Computed values

Within HSE06, TaSe2Br2 in C2/m is found to have a calculated energy gap of 1.41 eV.
LuInGa2 in P4/mmm was studied in r2SCAN, where its calculated energy gap equals 0.00 eV.
Within HSE06, CaSnTe2 in R-3m is found to have a calculated energy gap of 1.52 eV.
Within HSE06, K2HgI2F2 in I4/mmm is found to have a calculated energy gap of 3.01 eV.
Within r2SCAN, Cs2PbO3 in Cmcm is found to have a calculated energy gap of 2.05 eV.
Within HSE06, BaHgTe2 in I4_1/amd is found to have a calculated energy gap of 1.76 eV.
Within r2SCAN, Li6CaCu in P4/mmm is found to have a calculated energy gap of 0.00 eV.
In experiments on ZrTiO4 (alloy, Pbcn), the band gap is 3.65 eV (diffuse reflectance at room temperature). Within HSE06, zirconium titanate in Pc is found to have a calculated energy gap of 4.83 eV.
NaCaZn2Ge2 in P-3m1 was studied in r2SCAN, where its calculated energy gap equals 0.00 eV.
GaSeCl in Pnnm was studied in rev-vdW-DF2, where its calculated energy gap equals 2.35 eV.
Within r2SCAN, Y2Th5O13 in R3m is found to have a calculated energy gap of 3.06 eV.
Within r2SCAN, Ta2Mo in P-3m1 is found to have a calculated energy gap of 0.00 eV.